Calculations on Ti3HfO8 in C222 (+3% biaxial strain in the (100) plane) with PBEsol yield a maximum distance from O to its first-shell neighbors of 2.117 Å and a strain perpendicular to the (100) plane of -3.427 %. Calculations on CeAsO in P4/nmm with PBE yield a ρ_calc of 7.298 g/cc, a mean nearest-neighbor separation of 2.370 Å, a cell length a of 3.660 Å, a unit cell dimension c of 7.850 Å and an average distance from the O site to its 5 nearest neighbors of 2.564 Å. With GFN1-xTB (tight binding), we obtain for SnSi3CGe3 in Cm (+1% biaxial strain in the (100) plane) a volume of 20.8 Å^3/atom. With PBEsol, we obtain for Ni6FeMn in P4/mmm (-1.2% biaxial strain in the (110) plane) a magnetization M of 1.23 μB per atom. With MACE-MPA-0 (machine-learned potential), we obtain for MgGe2TeO6 in Fm-3m (remark: without LO-TO splitting) a highest optical phonon frequency at Γ of 806 cm-1. Calculations on CuAgTi2 in P4mm with PET-OMat-S (machine-learned potential) yield a lowest Γ-point phonon frequency excluding acoustic modes (imaginary reported as negative) of 143.2 cm-1. With PBEsol+U, we obtain for MnAs2O6 in P-31m a magnetization M of 0.56 μB per atom. Calculations on Zr2PbSrO6 in P4/mmm (on the lattice of SrCaZr2O6) with PBEsol (remark: doubtful) yield an electron effective mass of 0.83 m_0. With PBE, we obtain for SiGe in P3m1 (-1.5% uniaxial strain along [1-100], other dimensions held) a strain energy of 2.483 meV/atom and a uniaxial stress (tension positive) of -2.409 GPa. Calculations on TaTiGe2Si2 in F222 (-1.6% biaxial strain in the (001) plane) with LDA yield a cell length a of 4.754 Å, a b lattice parameter of 8.210 Å, a unit cell dimension c of 8.737 Å, a ρ_calc of 8.381 g/cc, a mean nearest-neighbor separation of 2.567 Å and a shortest Ta nearest-neighbour distance of 2.597 Å. Calculations on Ga3Pd7 in C2/m with PBEsol yield an average DOS within approximately ±0.2 eV of the Fermi level of 0.298 states/eV per atom. Calculations on Ru3CrSi4 in R3 (on the lattice of CrCo3Si4) with PBEsol yield an average DOS within approximately ±0.2 eV of the Fermi level of 0.599 states/eV per atom. Calculations on HgKSb in P63mc with WC yield an E_f of -0.29 eV per atom. Calculations on YScAuGa in P-43m with B3LYP yield a computed VBM–CBM gap of 0.00 eV. Calculations on an isolated sheet of NiO (nickel monoxide) with PET-OMat-S (machine-learned potential) yield an average two-dimensional elastic modulus E2D of 83.76 N/m. Calculations on a sheet of Fe2AsI with PBEsol yield an average DOS within approximately ±0.2 eV of the Fermi level of 0.608 states/eV per atom, a DOS spin polarization near EF of -8.87 % and a largest atomic spin magnetic moment of 2.520 μ_B. With PBE, we obtain for ZrSiCSn in P3m1 a ρ_calc of 5.390 g/cc, a mean nearest-neighbor separation of 2.147 Å, a cell length a of 3.360 Å, a unit cell dimension c of 7.877 Å and an average distance from the Zr site to its 4 nearest neighbors of 2.880 Å. Calculations on Mo2W2SSe7 in Pm (+3% biaxial strain in the (001) plane) with GFN1-xTB (tight binding) (remark: doubtful: it relaxed to a cell whose proportions differ from the given one's by over 8%) yield a volume of 20.1 Å^3/atom. Calculations on ZnMnO2 in P3m1 (+1.6% uniaxial strain along [1-100]) with TPSS (remark: not the ground state) yield an average DOS within approximately ±0.2 eV of the Fermi level of 0.097 states/eV per atom, a DOS spin polarization near EF of 77.16 % and a largest atomic spin magnetic moment of 4.406 μ_B. Calculations on LiAlCl2Br2 in Cm with PBE+D3(BJ) (remark: doubtful) yield a cell length a of 12.19 Å. With BLYP, we obtain for Li2FeO2 in Immm a magnetization M of 0.40 μB per atom. Calculations on zinc-blende boron monophosphide in F-43m (-1% uniaxial strain along [111]) with GW (G₀W₀@PBE) yield a computed Eg^dir of 4.209 eV. Experimentally, BP (F-43m) has a smallest direct gap of 4.25 eV (film, photo- and electroreflectance). With PBEsol+D3, we obtain for a sheet of As2O3 a VBM depth below vacuum of 6.08 eV. With PBE, we obtain for Ni2CoSi6 in Immm (-0.8% biaxial strain in the (001) plane) an average DOS within approximately ±0.2 eV of the Fermi level of 0.134 states/eV per atom.